crystal  symmetry  method  remark  E_form [eV atom⁻¹]  measured
TbCo2Ge (terbium cobalt germanide)  #62  DFT (PBE)  -  -0.37  -
niobium dioxide  #225  DFT (PBE)  doubtful: it includes the strain energy of another functional's geometry  -2.25  NbO2 (I41/a): formation enthalpy = -796.2 kJ/mol (298 K)
Mn4GaAlC2 (manganese gallium aluminum carbide)  #187  optB88-vdW  doubtful: it includes the strain energy of another functional's geometry  -0.21  -
indium antimonide  #194  SCAN  doubtful: it includes the strain energy of another functional's geometry  0.01  InSb (F-43m): formation enthalpy = -30.5 kJ/mol
Ga2NAs  #156  revPBE+D3(BJ)  -  -0.04  -
InAl3O6  Cm  DFT (PBE)  -  -2.35  -
yttrium niobate  #65  r2SCAN meta-GGA  -  -3.35  -
WRu3O8 (tungsten ruthenium oxide)  #47  r2SCAN meta-GGA  -  -1.44  -
AuSbSeTe  #156  DFT (PBE)  -  0.01  -
Li7Ge2 (lithium germanide)  #65  PET-OMAD-S (machine-learned potential)  -  -0.34  -
HfZr2SiO8  #115  DFT (PBE)  -  -2.92  -
intermetallic FeRu  #129  MS2  doubtful: it includes the strain energy of another functional's geometry  0.10  -
Mg2SnHfO6 (magnesium tin hafnium oxide)  #146  MACE-MPA-0 (machine-learned potential)  -  -2.76  -
Ag2CuClBr2  #156  DFT (PBE)  -  -0.32  -
SrCaRu2O6  Imm2  AM05  doubtful: it includes the strain energy of another functional's geometry  -1.76  -
CuCoS2  R-3m  DFT-LDA  doubtful: it includes the strain energy of another functional's geometry  -0.36  -
CuAlC2O6  R-3  MACE-MPA-0 (machine-learned potential)  -  -1.67  -
YSc4N5 (yttrium scandium nitride)  #71  DFT (PBE)  -  -1.84  -
strontium fluoride  #26  DFT (PBEsol)  doubtful: it includes the strain energy of another functional's geometry  -3.74  SrF2 (Fm-3m): formation enthalpy = -1215 kJ/mol (298 K)
NaLiBa6N2 (sodium lithium barium nitride)  #187  DFT (PBEsol)  -  -0.31  -
cobalt digermanide  #64  revTPSS  doubtful: it includes the strain energy of another functional's geometry  -0.27  -
TaNb3CB3  #160  DFT (PBEsol)  doubtful: it includes the strain energy of another functional's geometry  -0.69  -
LuTaS2Se2  #6  PBE+D3(BJ)  -  -1.26  -
SmCo4C4 (samarium cobalt carbide)  #137  DFT (PBE)  -  0.18  -
cobalt(II) iodide  #123  PBE+D3(BJ)  not the ground state  0.17  CoI2 (P-3m1): formation enthalpy = -88.7 kJ/mol, or -0.306 eV/atom (298 K)
In4Al2P3Sb3  #8  r2SCAN meta-GGA  doubtful: it includes the strain energy of another functional's geometry  -0.30  -
NbCrCN  #156  DFT-LDA  doubtful: it includes the strain energy of another functional's geometry  -0.58  -
Y2ZnCrO6  P21/c  PBE+U  -  -2.97  -
Hf3ZrS8 (hafnium zirconium sulfide)  #65  SevenNet-l3i5 (machine-learned potential)  -  -1.31  -
Ga6Al2TeSe7  #156  PBE+D3(BJ)  -  -0.55  -
zirconia  #29  r2SCAN meta-GGA  -  -3.73  ZrO2 (P21/c): formation enthalpy = -1101 kJ/mol (at 298.15 K)
HfTiMo2Si4 (hafnium titanium molybdenum silicide)  #25  DFT (PBE)  -  -0.34  -